Simulation summary

Within DFT-r2SCAN, interstitial H in TaNbC [P3m1] is found to have a binding energy of a single interstitial H atom of 0.47 eV, a relaxation volume of one H interstitial of 2.0 Å^3 and a difference in total cell magnetic moment (with minus without one interstitial H atom) of 0.00 Bohr magnetons.
ZrNbCCl [R3m, rhombohedral] was studied in DFT-r2SCAN, where its magnetic moment per atom equals 0.00 Bohr magnetons per atom.
Within r²SCAN+rVV10, ordered RbSe0.5S0.5 [P31m, trigonal] is found to have a bulk modulus B of 18 GPa.
An I interstitial in Ca2Pd9As3 [C2/c, monoclinic] was studied in DFT-r2SCAN, where its binding energy of a single interstitial I atom equals -2.01 eV, its relaxation volume of one I interstitial equals 36.8 Å^3 and its difference in total cell magnetic moment (with minus without one interstitial I atom) equals 0.00 Bohr magnetons.
Within DFT-r2SCAN, YPdIn [P-62m, hexagonal] is found to have a density of 7.89 g/cm3, a decomposition energy (negative if stable) of -44 meV atom⁻¹, a crystal binding energy relative to isolated atoms of 4.44 eV per atom and a density of states at the Fermi level of 0.76 per eV per atom.
Experimentally, Cu2MgSiS4 (Pmn21) has a density of 3.392 g/cm³ (orthorhombic, from X-ray cell). Cu2MgSiS4 [Pmn2_1, orthorhombic] was studied in DFT-r2SCAN, where its density equals 3.44 g/cm3, its decomposition energy (negative if stable) equals 1 meV atom⁻¹ and its crystal binding energy relative to isolated atoms equals 4.09 eV per atom.
Within DFT-HSE06, HgInPSe [Pmn2_1, orthorhombic] is found to have a calculated smallest valence-to-conduction band separation at the same k-point of 0.66 eV and a calculated fundamental gap including spin–orbit effects of 0.61 eV.
Within an optimally tuned hybrid (PBE-based), GaAl2Te3 [C2/m, monoclinic] is found to have a short-range HFX fraction α_SR (tuned) of 33.5 % and a Wannier spread Ω of the orbital used for tuning of 3.01 Å².
Measurements on Sc5Ga3 (P63/mcm) find a formation enthalpy of -475.2 kJ/mol (powder, 298 K, direct synthesis calorimetry). Within r²SCAN+rVV10, Sc5Ga3 [I4/mcm, tetragonal] is found to have an E_form of -0.59 eV per atom.
The (01-15) facet of palmierite-type strontium orthovanadate was studied in DFT-r2SCAN, where its specific surface energy equals 0.75 J m⁻².
The (01-12) surface of Mg2Ir3Si [R-3m] was studied in DFT-r2SCAN, where its specific surface energy equals 1.71 J m⁻².
SrScBi [I4/mmm, tetragonal] was studied in r²SCAN+rVV10 (remark: the magnetic order is undecided), where its largest local moment equals 0.55 Bohr magnetons, its J_s equals 0.10 T, its abs(P(E_F)) equals 56 % and its FM stabilisation energy against the most favourable competing order equals 2.7 meV per magnetic atom.
HgAl2Se2 [R-3m, rhombohedral] was studied in DFT-r2SCAN, where its splitting between the spin-up and spin-down conduction band minima equals 0.00 eV, its energy separation to the next conduction band at the CBM equals 1.27 eV, its minimum splitting between the top two valence bands near the VBM equals 1.18 eV, its m_h* along the lightest direction equals 0.21 m0, its largest principal effective mass of holes equals 4.68 m0 and its depth of the highest opposite-spin valence state below the valence band maximum equals 0.00 eV.
Li18PtTa17O36 [P3m1] was studied in DFT-r2SCAN, where its shear modulus equals 103 GPa and its Young's modulus of elasticity equals 256 GPa.
Zn2Ta2O7 [C2/m] was studied in r²SCANh, where its V/N equals 13.4 Å³/atom.
Within DFT-PBEsol, the (11-20) facet of WC-type ZrSe is found to have a work function of 3.50 eV.
Within DFT-HSE06, a neutral O vacancy in PtSnO4 [Cmmm] is found to have a total magnetic moment change ΔM upon vacancy formation of 0.00 Bohr magnetons.
Within DFT-HSE06, Mg2CdTeSe2 [Cc, monoclinic] is found to have a calculated band gap of 2.60 eV.
Within DFT-PBEsol, CoNiSi4 [P4/mmm] is found to have a magnetic moment per atom of 0.00 Bohr magnetons per atom.
Within r²SCAN+rVV10, Sc3ZrO [P4/mmm, tetragonal] is found to have a density of 4.30 g/cm3, a decomposition energy (negative if stable) of 112 meV atom⁻¹, a crystal binding energy relative to isolated atoms of 5.50 eV per atom and a density of states at the Fermi level of 1.04 per eV per atom.
Within DFT-r2SCAN, the (210) surface of AgInMo2O8 [P2/c] is found to have a specific surface energy of 0.60 J m⁻².
Within DFT-r2SCAN, potassium silver carbonate [Ibca, orthorhombic] is found to have a magnetic moment per atom of 0.00 Bohr magnetons per atom.
Within r²SCAN+rVV10, Ti3TaIn2 [P4/mmm, tetragonal] is found to have a shear modulus of 56 GPa and a Young's modulus of elasticity of 145 GPa.
Pb9TiO11 [P4] was studied in HSE06+D3, where its calculated band gap equals 2.34 eV.
The (110) facet of ZrAu [P4/mmm, tetragonal] was studied in r²SCAN+rVV10, where its specific surface energy equals 1.69 J m⁻².
Within r²SCAN+rVV10, Cu2CdGeTe2Se2 [Fmm2, orthorhombic] is found to have a density of 5.93 g/cm3, a decomposition energy (negative if stable) of 30 meV atom⁻¹ and a crystal binding energy relative to isolated atoms of 3.29 eV per atom.
The (11-1) facet of α-strontium metasilicate was studied in r²SCAN+rVV10, where its specific surface energy equals 0.97 J m⁻².
Within DFT-r2SCAN, NiIrGe2 [Pmn2_1, orthorhombic] is found to have a V/N of 14.6 Å³/atom.
Measurements on Fe3Co (phase not stated) find a saturation magnetisation of 2.504 T (298 K). Within DFT-r2SCAN, Fe3Co [P4/mmm, tetragonal] is found to have a largest local moment of 2.87 Bohr magnetons, a J_s of 2.49 T, an abs(P(E_F)) of 17 % and a FM stabilisation energy against the most favourable competing order of 220 meV per magnetic atom.
Within BEEF-vdW, Re2RhPt8 [C2/m, monoclinic] is found to have a density of 19.78 g/cm3, a decomposition energy (negative if stable) of 1 meV atom⁻¹ and a density of states at the Fermi level of 0.89 per eV per atom.
Within DFT-r2SCAN, Ba6IrPd2 [Pnnm] is found to have a density of 5.13 g/cm3, a decomposition energy (negative if stable) of 17 meV atom⁻¹, a crystal binding energy relative to isolated atoms of 3.43 eV per atom and a density of states at the Fermi level of 0.64 per eV per atom.
The (210) facet of SrNd2BeO5 [Pna2_1, orthorhombic] was studied in DFT-r2SCAN (remark: with the H2O split), where its adsorption energy for H2O bound to a cationic metal or metalloid centre equals -2.68 eV.